Computed values

1. BaFCl in P4/nmm, keeping the PbFCl lattice: vdW-DF2 (remark: without LO-TO splitting) top optical phonon 315 cm⁻¹
2. Pt3CoGeSi3 in Pm, at p = 4 GPa: MACE-MPA-0 (machine-learned potential) volume 14 Å³ per atom
3. CdAl4 in R-3m: PBEsol density of states within about 0.2 eV of the Fermi level 0.429 states/eV per atom
4. Ag3Sn in P-6m2, at 10 GPa: SevenNet-l3i5 (machine-learned potential) volume 18 Å³ per atom [observed: Ag3Sn (Pmmn) at ambient pressure: volume = 18.49 Å³/atom (diffraction)]
5. ReV3 in P4/mmm, keeping the Mo3Re lattice: PBEsol density of states within about 0.2 eV of the Fermi level 1.293 states/eV per atom, mean Fermi velocity 3.318 10⁵ m/s
6. Zr2HfGeO8 in Pmm2: PBE lattice constant a 3.541 Å, lattice constant b 3.560 Å, lattice constant c 10.75 Å, density 6.880 g/cm³, mean distance to the nearest neighbour 2.018 Å
7. Li2LaGa in Fm-3m: PBE (remark: without LO-TO splitting) top optical phonon 318 cm⁻¹
8. InCo4Fe2Si in R-3m: PBE volume 12 Å³ per atom
9. ordered Ge0.5Si2.5N4 in Pm: GFN1-xTB (tight binding) volume 12 Å³ per atom
10. cubic trilithium antimonide, ε_biax = -1.2% in the (111) plane: B3LYP calculated band gap 1.7 eV [observed: unstrained Li3Sb (β, Fm-3m): band gap = 1.25 eV]
11. HfSe2, sheet: r2SCAN+SOC electron affinity 5.5 eV
12. boron monophosphide in Fmm2: rev-vdW-DF2 calculated band gap 0.0 eV [observed: BP (F-43m): band gap = 2.1 eV (indirect)]
13. Pt3VSe8 in P2/m: PBE+D3(BJ) net moment 0.1 μB per atom
14. ordered GeZr0.5Ti0.5O3 in R3m, +2.4% strain applied along the [0001] axis: PBEsol mean transverse strain -0.470 %
15. ordered Zn0.75Hg0.25S0.75Se0.25 in Pm: Stillinger-Weber (force field) volume 22 Å³ per atom
16. Ga3As2Sb in I-4m2: r2SCAN elastic constant C33 104.2 GPa, elastic constant C44 52.16 GPa, Poisson's ratio (Hill average) 0.233, Vickers hardness (empirical estimate) 6.348 GPa, longitudinal speed of sound in a polycrystal 4.734 km/s, transverse speed of sound in a polycrystal 2.794 km/s